Calculated properties

r2SCAN run on (H3O)PbI3 (R3c) finished: volume = 28.5 Å³ per atom
r2SCAN+rVV10 run on Li2MoAgB4 (P-6m2) finished: volume = 10.6 Å³ per atom
optB86b-vdW run on arsenopyrite-type RuSbTe (P21/c) finished: volume = 22.3 Å³ per atom
r2SCAN run on CaLaIn2 (I4/mmm) finished: volume = 29.6 Å³ per atom
r2SCAN run on SrYS2 (R-3m) finished: volume = 23.9 Å³ per atom
PBEsol run on Ag4TeSeS6 (Cm) finished: volume = 20.5 Å³ per atom
r2SCAN run on Li2CdGeSe4 (Pmn21) finished: volume = 24.8 Å³ per atom
r2SCAN+rVV10 run on tetragonal DyOCl finished: volume = 16.4 Å³ per atom
PBEsol run on ScPd5H3 (Amm2) finished: volume = 10.9 Å³ per atom
r2SCAN run on MgWN2 (P63/mmc) finished: volume = 9.7 Å³ per atom
r2SCAN run on SrAg2 (P6/mmm) finished: volume = 26.6 Å³ per atom; vs experiment: SrAg2 (Imma): volume 25.57 Å³/atom (diffraction)
r2SCAN run on Ba5Ca3Nb9O26F (Cm), spin-unpolarized finished: volume = 13.8 Å³ per atom
r2SCAN run on MgMo2Pt (F-43m) finished: volume = 15.6 Å³ per atom
r2SCAN run on ErAlWO6 (P312) finished: volume = 11.5 Å³ per atom
r2SCAN run on SrGe2O (R3m) finished: volume = 21.3 Å³ per atom
r2SCAN run on AcPtAu (P-6m2) finished: volume = 25.4 Å³ per atom
r2SCAN+rVV10 run on Cs2TlScF6 (Fm-3m) finished: volume = 20.1 Å³ per atom
r2SCAN+D4 run on Bi4Cl3F (Cm) finished: volume = 30.8 Å³ per atom
r2SCAN+rVV10 run on InNb2CS2 (P-3m1) finished: volume = 17.6 Å³ per atom
rev-vdW-DF2 run on orthorhombic PbBr2 finished: volume = 30.6 Å³ per atom; vs experiment: volume 30.32 Å³/atom (diffraction)
r2SCAN+rVV10 run on BiPoI (P3m1) finished: volume = 39.2 Å³ per atom
r2SCAN run on LaScSe3 (Pnma) finished: volume = 25.9 Å³ per atom
r2SCAN run on Li5AuN2 (P-3m1) finished: volume = 11.3 Å³ per atom
r2SCAN+U+rVV10 run on BaNi(O2)2 (Immm) finished: volume = 15.9 Å³ per atom
PBEsol run on Li12Zn3Al3Sn2 (R3m) finished: volume = 15.5 Å³ per atom
rev-vdW-DF2 run on BiSb3O6 (P1) finished: volume = 17.9 Å³ per atom
r2SCAN+rVV10 run on AgMo3Se3 (Imma) finished: volume = 20.1 Å³ per atom
PBEsol run on AgCuO2 (C2/m) finished: volume = 11.9 Å³ per atom; vs experiment: AgCuO2 (R-3m): volume 12.39 Å³/atom (diffraction)
r2SCAN+rVV10 run on Ba6Bi5Sb4 (Immm) finished: volume = 37.2 Å³ per atom
r2SCAN run on Th3Hf(CN2)2N4 (C2) finished: volume = 13.9 Å³ per atom
r2SCAN run on ferroelectric KDP (KH2PO4) finished: volume = 12.1 Å³ per atom; vs experiment: volume 11.85 Å³/atom (diffraction)
r2SCAN run on InSn (R-3m) finished: volume = 26.9 Å³ per atom